3R-MoSe2 in R3m / GFN1-xTB (tight binding) (remark: doubtful: it relaxed to a cell whose proportions differ from the given one's by over 8%) / elastic stiffness c44: 5.18 GPa
Ge2Si in Cm, no. 8, Mn incorporated on the Si sublattice (Mn_Si), 1 out of 10 / DFT-PBEsol / total spin magnetic moment of the cell: 3 μB / maximum local spin moment: 3.052 μB
Ge5Si in P3m1, As substituting for Si (site 2 of 2), 1 in 6 / rVV10 (remark: doubtful: it includes the strain energy of another functional's geometry) / substitution energy E_sub: 0.24 eV
pyrite-type iridium(IV) oxide / r2SCAN+D3(BJ)-ATM / formation energy per atom: -0.88 eV/atom; vs measured: IrO2 (tetragonal, P42/mnm): formation enthalpy = -249.4 kJ/mol, or -0.8616 eV/atom (298 K)
HfTiO4 in P21/m, F substituting for O (site 2 of 4), 6.25% F / PBE+U / total spin magnetic moment of the cell: 1 μB / maximum local spin moment: 0.565 μB
(11-20)-oriented Y2ScGaN4 surface in R3m, no. 160, 4.9 Å thick layer / DFT-HSE06 / calculated minimum direct energy gap: 1.651 eV
HfZr in P-3m1 / DFT (LDA) / D(E) averaged from about 0.4 eV below to about 0.4 eV above EF: 0.986 states/eV per atom
(1 1 0)-oriented MnCoPdNi surface in Pmm2, no. 25, 6.5 Å thick layer / AM05 / surface energy per unit area: 2.14 J m-2
MgSnN2 (magnesium tin nitride) in R3m, no. 160 / DFT-r2SCAN (remark: doubtful: so small a gap may close between the k-points) / calculated band gap: 0.03 eV; vs measured: MgSnN2 (alloy, Fm-3m): band gap = 2.3 eV
Ti2CoCuSb2 in R3m, (11-20) surface, 4.2 Å film / DFT-r2SCAN (remark: doubtful: it includes the strain energy of another functional's geometry) / surface energy per unit area: 1.24 J m-2
Pt2Au in C2/c, no. 15 / optB88-vdW / D(E) averaged from about 0.4 eV below to about 0.4 eV above EF: 1.198 states/eV per atom
NiSi2 in Fm-3m, neutral Si-on-Ni antisite, 24-atom cell, Si-rich / DFT-PBE / E_f: 1.82 eV